DFT results

When Rb2KInBr4 (P2/m) is calculated with PBEsol, the V/N is 37.4 Å^3/atom.
When W₂RuIr (I4/mmm, #139) is calculated with PBEsol (remark: without LO-TO splitting), the highest phonon wavenumber at q = 0 (without LO–TO splitting) is 209 1/cm.
We ran r2SCAN on TiN (P-62m) and found that its lowest q = 0 optical phonon frequency ν_opt (minus sign if imaginary) is 182.5 1/cm.
In experiments on BaMnGe (P4/nmm) at ambient pressure, the ordered moment is 3.7 μB (powder, for Mn, neutron diffraction). When BaMnGe (P4/nmm, #129) (at 2 GPa) is calculated with PBEsol, the electronic DOS in a window of about ±0.2 eV centered on the Fermi energy is 0.929 states/eV per atom, the spin polarisation of the electronic states near the Fermi level is -35.13 % and the largest atomic spin magnetic moment is 2.311 μ_B.
We ran rSCAN on Ti₂AlSn (I4̄m2, #119) (remark: doubtful: it includes the strain energy of another functional's geometry) and found that its E_f is -0.38 eV atom⁻¹.
When Pd₅Ag (P4/mmm, #123) is calculated with r2SCAN, the crystal density is 11.60 g cm⁻³, the nearest-neighbor distance averaged over all atoms is 2.763 Å, the lattice parameter a is 2.773 Å, the unit cell dimension c is 11.91 Å and the ⟨d⟩ from the Pd site to its 12 NNs is 2.777 Å.
When HfTi₂Au₂NiAl₃ (Amm2, #38) is calculated with MACE-MPA-0 (machine-learned potential), the E_f is -0.53 eV atom⁻¹.
When Sr₃CdIn₂ (P4/mmm, #123) is calculated with PBEsol, the E_f is -0.41 eV atom⁻¹.
We ran PBEsol on Mg₂LiAg (Fm3̄m, #225) (on the lattice of Mg2PtAg) and found that its calculated band gap E_g is 0.00 eV.
When Sr₂Ag₃In (Cm, #8) is calculated with r2SCAN, the electronic DOS in a window of about ±0.4 eV centered on the Fermi energy is 0.522 states/eV per atom.
When HfZr₂Ag (Cmmm, #65) is calculated with mBEEF, the V/N is 21.0 Å^3/atom.
When Li₂WO₄ (Fd3̄m, #227) is calculated with PBEsol (remark: without LO-TO splitting), the highest phonon wavenumber at q = 0 (without LO–TO splitting) is 925 1/cm.
When Sr₂LaFe₂RuO₉ (P3̄m1, #164) is calculated with LDA+U, the electronic DOS in a window of about ±0.4 eV centered on the Fermi energy is 0.522 states/eV per atom, the spin polarisation of the electronic states near the Fermi level is 26.55 % and the largest atomic spin magnetic moment is 4.149 μ_B.
We ran SevenNet-l3i5 (machine-learned potential) on Ca2Mg3Pd (R-3m) and found that its second-order elastic constant C44 is 16.10 GPa, its Voigt-Reuss-Hill Poisson ratio ν_VRH is 0.326, its aggregate compressional wave velocity V_P is 4.409 km/s, its aggregate shear-wave velocity V_S is 2.239 km/s and its Debye temperature Θ_D from the average sound velocity is 257.0 K.
When MnNiO₂ (Cmmm, #65) (at 4 GPa) is calculated with HSE06, the V/N is 9.9 Å^3/atom.
We ran PET-OMAD-S (machine-learned potential) on CsAlSe3 (Cc) and found that its lowest q = 0 optical phonon frequency ν_opt (minus sign if imaginary) is 25.01 1/cm.
When Ti₂Ir₂BiSb (P4̄m2, #115) is calculated with HSE06, the calculated min. direct gap is 1.670 eV.
We ran r2SCAN on Mg₂PtPd (P4/mmm, #123) and found that its E_f is -0.83 eV atom⁻¹.
We ran HSE06 on ZnCdGa₄O₈ (C2/m, #12) and found that its crystal density is 6.406 g cm⁻³, its nearest-neighbor distance averaged over all atoms is 1.930 Å, its lattice parameter a is 10.26 Å, its lattice parameter b is 6.047 Å, its unit cell dimension c is 5.906 Å and its cell angle beta (conventional cell) is 124.2 deg.
We ran MACE-MPA-0 (machine-learned potential) on Ca2CuNiIn4 (Amm2) and found that its E_f is -0.36 eV atom⁻¹.
When Sn2Te3 (C2/m) is calculated with optPBE-vdW, the V/N is 33.5 Å^3/atom.
When Fr6Se2IBr (P-6m2) (+2% biaxial strain in the (0001) plane, other dimensions held) is calculated with r2SCAN (remark: without LO-TO splitting), the highest phonon wavenumber at q = 0 (without LO–TO splitting) is 136 1/cm.
We ran PBEsol on Rb₂TeCl₂Br₄ (I4/m, #87) and found that its V/N is 32.8 Å^3/atom.
We ran MACE-MPA-0 (machine-learned potential) on MgPtPdGa (Pmmm, #47) and found that its bulk elastic modulus is 132 GPa.